Simulation summary

Sr2MgWO6 in I4/m, -2% biaxial strain in the (001) plane
functional: PBE
remark: without LO-TO splitting
highest optical phonon frequency at Γ: 830 cm-1
measured: unstrained Sr2MgWO6 (I4/m): highest zone-centre phonon 857 cm⁻¹ (powder, Raman)

MgZn4CdO6 in P3m1, #156
functional: r²SCAN
remark: doubtful: it includes the strain energy of another functional's geometry
heat of formation: -1.73 eV atom⁻¹

Pt4AgZnIn2 in P4/mmm
functional: PET-OMat-S (machine-learned potential)
atomic volume: 16.7 Å³/atom

NbTiIr4 in F-43m, #216, on the lattice of ZrTiIr4
functional: revPBE
DOS near E_F (about ±0.2 eV): 1.367 states/eV per atom

GaAl6PAs6 in Imm2, #44
functional: PBEsol
CBM effective mass: 0.40 mₑ

WRe in Cmmm, #65, +2% biaxial strain in the (100) plane
functional: EAM (force field)
remark: without LO-TO splitting
highest optical phonon frequency at Γ: 188 cm-1

Ruddlesden-Popper Ba2PbO4 in I4/mmm
functional: PBEsol
unit-cell edge length a: 4.326 Å
cell length c: 13.18 Å
ρ_calc: 7.348 g/cm^3
mean distance to the closest neighbouring atom: 2.268 Å
measured: a = 4.296, c = 13.3 Å (diffraction), density 7.34 g/cm³ (tetragonal)

Cd2SSe in P4/nmm
functional: SevenNet-l3i5 (machine-learned potential)
heat of formation: -0.49 eV atom⁻¹

WMn in Pm-3m, #221
functional: r²SCAN
remark: doubtful: it includes the strain energy of another functional's geometry
heat of formation: 0.34 eV atom⁻¹

Cu5NiSn2 in Pmm2, #25, -1.6% uniaxial strain along [010]
functional: SevenNet-0 (machine-learned potential)
energy difference ΔE with respect to the unstrained lattice: 0.952 meV/atom
uniaxial tensile stress (negative in compression): -1.401 GPa

Y2AuCuSb4 in P-4m2
functional: PBEsol
DOS near E_F (about ±0.2 eV): 0.299 states/eV per atom

YCr3Fe4O12 in C2/m
functional: r²SCAN
total magnetic moment per atom: 0.15 μB/atom